cubic NaLi2Sb [Fm-3m] by r2SCAN -> V/N 20 Å³ per atom
MnAuS2 [P63/mmc], (21-30) surface by r2SCAN -> specific surface energy 0.4 J m⁻²
(114) orthorhombic Ac3Cu4Ge4 surface [Immm] by r2SCAN -> E_vac − E_F 3.5 eV
hexagonal CaTa2O4 [P-6m2] by HSE06 -> computed bandgap 2.0 eV
tetragonal CsRh8Sb5 [P4/mmm] by r2SCAN -> formation enthalpy -0.4 eV atom⁻¹
orthorhombic Cu2ZnGeSe2S2 [Pmn21] by HSE06 -> computed direct gap E_g^dir 1.45 eV; vs experimental value: Cu2ZnGeSe2S2 (alloy, I-4): band gap = 1.69 eV (film, external quantum efficiency edge)
In2S3 [Pbcn] by PBEsol -> V/N 21 Å³ per atom; vs experimental value: In2S3 (R-3c): volume = 21.83 Å³/atom (diffraction)
chromatite (CaCrO4) by r2SCAN+U -> modulus of elasticity in shear 31 GPa, Young's modulus E 83 GPa